* Zr5NbC2As2 [Amm2]: PET-OMat-S (machine-learned potential) (remark: without LO-TO splitting) highest phonon wavenumber at q = 0 (without LO–TO splitting) 595 cm⁻¹
* TiMnSb [P4/nmm]: SevenNet-l3i5 (machine-learned potential) (remark: without LO-TO splitting) highest phonon wavenumber at q = 0 (without LO–TO splitting) 234 cm⁻¹
* Sr2Zr2N5 [P4/mmm]: SG4 (remark: without LO-TO splitting) highest phonon wavenumber at q = 0 (without LO–TO splitting) 766 cm⁻¹
* Pd6Au5Cd [P2/m]: DFT (r2SCAN) (remark: without LO-TO splitting) highest phonon wavenumber at q = 0 (without LO–TO splitting) 185 cm⁻¹
* Nb4B2SnSe [P-6m2]: MACE-MPA-0 (machine-learned potential) (remark: without LO-TO splitting) highest phonon wavenumber at q = 0 (without LO–TO splitting) 443 cm⁻¹
* ordered In0.4Al0.6As0.2P0.8 [R3m]: PET-MAD-S 1.6 (machine-learned potential) (remark: without LO-TO splitting) highest phonon wavenumber at q = 0 (without LO–TO splitting) 455 cm⁻¹
* TaW5Cr [Fmm2]: MACE-MPA-0 (machine-learned potential) (remark: without LO-TO splitting) highest phonon wavenumber at q = 0 (without LO–TO splitting) 266 cm⁻¹
* CrAl5 [P-62m]: SevenNet-0 (machine-learned potential) (remark: without LO-TO splitting) highest phonon wavenumber at q = 0 (without LO–TO splitting) 321 cm⁻¹
* FrAg3S2 [P-3m1]: DFT (r2SCAN) (remark: without LO-TO splitting) highest phonon wavenumber at q = 0 (without LO–TO splitting) 352 cm⁻¹
* CaRhO [P42/mmc]: SevenNet-l3i5 (machine-learned potential) (remark: without LO-TO splitting) highest phonon wavenumber at q = 0 (without LO–TO splitting) 742 cm⁻¹
* HgFeRh4Al2 [P4/mmm]: DFT (PBEsol) (remark: without LO-TO splitting) highest phonon wavenumber at q = 0 (without LO–TO splitting) 324 cm⁻¹
* TaFe2 [Fd-3m]: DFT (PBEsol) (remark: without LO-TO splitting) highest phonon wavenumber at q = 0 (without LO–TO splitting) 373 cm⁻¹
* Mn5Au3 [P4/mmm]: DFT (PBEsol) (remark: not the ground state; without LO-TO splitting) highest phonon wavenumber at q = 0 (without LO–TO splitting) 270 cm⁻¹
* Sn3As4 [P-43m], external pressure of 3 GPa: DFT-LDA (remark: without LO-TO splitting) highest phonon wavenumber at q = 0 (without LO–TO splitting) 237 cm⁻¹
* Pd4NiAgIn6 [I4/mmm]: SevenNet-0 (machine-learned potential) (remark: without LO-TO splitting) highest phonon wavenumber at q = 0 (without LO–TO splitting) 153 cm⁻¹
* rock-salt YN [Fm-3m], -0.8% biaxial strain in the (110) plane: SOGGA (remark: without LO-TO splitting) highest phonon wavenumber at q = 0 (without LO–TO splitting) 223 cm⁻¹
* half-Heusler YNiBi [F-43m], +1% biaxial strain in the (001) plane: PET-OMat-S+D3(BJ) (machine-learned potential) (remark: without LO-TO splitting) highest phonon wavenumber at q = 0 (without LO–TO splitting) 185 cm⁻¹
* VNi [P4/mmm]: MACE-MPA-0 (machine-learned potential) (remark: without LO-TO splitting) highest phonon wavenumber at q = 0 (without LO–TO splitting) 250 cm⁻¹
* aluminium diboride [P6/mmm]: vdW-DF3-opt2 (remark: without LO-TO splitting) highest phonon wavenumber at q = 0 (without LO–TO splitting) 970 cm⁻¹ [expt.: highest zone-centre phonon = 980 cm⁻¹ (hexagonal AlB2-type, Raman scattering)]
* Nb2Ta2S7Te [Pm]: rVV10 (remark: without LO-TO splitting) highest phonon wavenumber at q = 0 (without LO–TO splitting) 374 cm⁻¹
* TaNb3N4 [Cm]: MACE-MPA-0 (machine-learned potential) (remark: without LO-TO splitting) highest phonon wavenumber at q = 0 (without LO–TO splitting) 548 cm⁻¹
* FeIr4Zn2Sn [P4/mmm]: DFT-LDA (remark: without LO-TO splitting) highest phonon wavenumber at q = 0 (without LO–TO splitting) 256 cm⁻¹
* Ta2Pt [I4/mcm]: EAM (force field) (remark: without LO-TO splitting) highest phonon wavenumber at q = 0 (without LO–TO splitting) 189 cm⁻¹
* ordered RuAs1.5P0.5 [Pm]: DFT (PBEsol) (remark: without LO-TO splitting) highest phonon wavenumber at q = 0 (without LO–TO splitting) 420 cm⁻¹